DFT results

1. O5Pb2Te (No. 15), (001) facet, against: water: r²SCAN+rVV10 semilocal ionisation energy 5.73 eV, semilocal electron affinity 3.07 eV
2. BaMg3Sb3 (P63/mmc), (10-12) surface: DFT-r2SCAN surface energy 0.3 J/m²
3. CCaFe3 (No. 221): DFT-r2SCAN theoretical band gap 0.0 eV
4. SrZr(PO4)2 (P-1): DFT-r2SCAN formation energy -3.1 eV per atom
5. Al6Ge5 (No. 167), H(i) center: the study of a defect (r²SCAN, against HSE06's band edges) defect's formation energy in mid-gap, under the growth that favours it 1.38 eV
6. Ga2S5Zn2 (No. 4): DFT-r2SCAN volume 21 Å³ per atom
7. N6Ti5 (No. 67): DFT-r2SCAN mean surface energy of the equilibrium shape 1.11 J/m², share of the equilibrium shape on its main form of face 40 %, flatness of the equilibrium shape 1.31, elongation of the equilibrium shape 1.07, sphericity of the equilibrium shape 0.80, formation energy of a 5 nm particle -1.647 eV per atom
8. O6Rh3Sr (No. 12): DFT-r2SCAN mean surface energy of the equilibrium shape 0.87 J/m², share of the equilibrium shape on its main form of face 59 %, flatness of the equilibrium shape 2.73
9. AlO3Sc perovskite (No. 62), (112) facet, against: SiC: DFT-r2SCAN semilocal ionisation energy 7.62 eV, semilocal electron affinity 2.43 eV
10. Cd30RaS31 (No. 148): DFT-PBEsol net magnetic moment 0.0 μB per atom
11. F4H10Ni12O16Zn (No. 8): r²SCAN+U density 5.01 g/cm³, energy above competing phases 21 meV/atom
12. AgAlTe2 (No. 122): HSEsol volume 30 Å³ per atom [expt.: volume = 29.31 Å³/atom (diffraction)]
13. PdTe2 (P-3m1), no spin: r²SCAN+rVV10 density 8.16 g/cm³, cohesive energy 3.47 eV/atom, states at Fermi level 0.474 per eV per atom [expt.: PdTe2 (Cd(OH)2 (C6) type, P-3m1): density = 8.3 g/cm³ (single crystal, X-ray density)]
14. Sb2Zr (No. 140), (112) facet: DFT-PBEsol surface energy 1.1 J/m²
15. Lu2O2(O2) (C2/m): DFT-r2SCAN bulk modulus 174 GPa
16. Cr3In2O12 (No. 230), Ag(i) center: DFT-r2SCAN volume that one added Ag atom takes up -4.5 Å³, change of the cell's net moment with one Ag atom added 1 μB
17. FeMnZr (No. 74): DFT-r2SCAN largest atomic moment 2.85 μB, magnetisation 0.92 T, size of the spin polarisation at Fermi level 20 %, lead of parallel spins over the best other order 32 meV per magnetic atom
18. rock-salt CeN, without spin polarization: DFT-r2SCAN density 8.01 g/cm³, cohesive energy 6.06 eV/atom, states at Fermi level 1.167 per eV per atom [expt.: CeN (Fm-3m): cohesive energy = 293 kcal/mol (six-coordinate structure); CeN (cubic, Fm-3m): density = 8.09 g/cm³ (theoretical)]
19. AlSbTeZn (No. 9): r²SCAN+rVV10 density 4.94 g/cm³, energy above competing phases 38 meV/atom, cohesive energy 3.03 eV/atom
20. ReSc2TaW5 (No. 107): DFT-r2SCAN net magnetic moment 0.0 μB per atom
21. Hf4GaC2 (Cmcm): DFT-r2SCAN density 12.19 g/cm³, energy above competing phases 35 meV/atom, cohesive energy 7.05 eV/atom, states at Fermi level 0.41 per eV per atom
22. CuO4TlY2 (No. 164): HSEsol volume 16 Å³ per atom
23. AsHfS2Sc (No. 166): r²SCAN+D4 volume 22 Å³ per atom
24. Au2Cu6Pd4Y (No. 71), (001) facet: DFT-r2SCAN surface energy 1.4 J/m²
25. O3SbTl (No. 163): DFT-r2SCAN net magnetic moment 0.0 μB per atom
26. SSeSi2Te2 (No. 5): r²SCAN+rVV10 bulk modulus 22 GPa
27. Ga2Te3 (No. 82): DFT-HSE06 theoretical least direct gap 0.51 eV, theoretical band gap with spin-orbit coupling 0.32 eV [expt.: Ga2Te3 (F-43m): band gap = 1.3 eV]
28. Al3Ga5O14Pd (No. 1): DFT-r2SCAN net magnetic moment 0.0 μB per atom
29. Fe7O28Sr12W (No. 99): r²SCAN+U mass that the first step gives off as O2 0.3 %
30. IrTi2Tl (No. 139): DFT-r2SCAN (remark: the magnetic order is undecided) largest atomic moment 0.62 μB, magnetisation 0.00 T, size of the spin polarisation at Fermi level 0.00 %, lead of parallel spins over the best other order -3 meV per magnetic atom
31. AuO2 (No. 62), (201) facet: r²SCAN+rVV10 surface energy 0.7 J/m²
32. La6MoSb2 (P-62m): DFT-r2SCAN largest atomic moment 0.82 μB, magnetisation 0.11 T, size of the spin polarisation at Fermi level 45 %